Calculated properties

| Crystal | Space group | Theory | Bulk modulus [GPa] | measured |
|---|---|---|---|---|
| LiCrSi2O6 | C2/c | r2SCAN+U | 136 | - |
| Er3Fe2Si3 | #63 | r²SCAN | 99 | - |
| LiMgVO4 | Cmcm | r²SCAN | 104 | - |
| NPdV2 | #194 | r²SCAN | 233 | - |
| KLiCdO2 | C2/m | r²SCAN | 55 | - |
| InNi3Sn2 | #191 | r²SCAN | 125 | - |
| Ga2SSi | #122 | r2SCAN+rVV10 | 71 | - |
| monoclinic copper germanium sulfide | #9 | r2SCAN+rVV10 | 86 | - |
| Mn3Rh | Cmcm | r²SCAN | 120 | - |
| MnSiTm | #62 | r²SCAN | 90 | - |
| Ca3NBr3 | P21/m | r2SCAN+rVV10 | 36 | - |
| triclinic copper(II) tungstate | - | r²SCAN | 117 | bulk modulus 139 GPa (triclinic cuproscheelite, high-pressure powder x-ray diffraction) |
| δ′-Ti2N | I41/amd | r²SCAN | 193 | - |
| CGeTi3 | #63 | r²SCAN | 167 | - |
| BaGd2NiO5 | Immm | r2SCAN+U | 139 | - |
| AgAlO4Zn2 | #121 | r²SCAN | 140 | - |